* SnCSi6 (#160), ε_biax = +1.5% in the (0001) plane, all other strains zero: PBE average nearest-neighbor distance ⟨d_NN⟩ 2.198 Å, min. C–1NN distance 2.051 Å, distance from carbon to the furthest atom in its first coordination sphere 2.051 Å
* MoRuNb (#156): MACE-MPA-0 (machine-learned potential) enthalpy of formation 0.01 eV per atom
* NiPtPd2Fe4 (#12): EAM (force field) lowest zone-center optical phonon frequency (negative if imaginary) 59.93 cm-1
* HfZr2CN2 (#139): SCAN (remark: doubtful: it includes the strain energy of another functional's geometry) enthalpy of formation -1.74 eV per atom
* InSc2YN4 (#99): GW (G₀W₀@PBE) theoretical VBM–CBM gap 1.20 eV
* Cr4CaS8 (#166), antiferromagnetic order between adjacent (10-10) planes: HSEsol maximum atom-resolved spin moment 2.871 μ_B
* tin(II) sulfide, isolated sheet, constrained to the SnSe lattice: PBE (remark: doubtful: a control may not isolate what it is meant to, or may not be quite as described) reciprocal of the direction-averaged inverse hole effective mass 1.404 m₀
* yttrium orthoniobate (#65): PBE average volume per atom 13.5 Å³ per atom; vs experiment: YNbO4 (C2/c): volume = 12.22 Å³/atom (diffraction)